Calculated properties

- hexagonal lanthanum oxide in P-3m1, pressure: 6 GPa: LDA atomic volume 14.9 Å³/atom [observed: La2O3 (Ia-3) at ambient pressure: volume = 18.62 Å³/atom (diffraction)]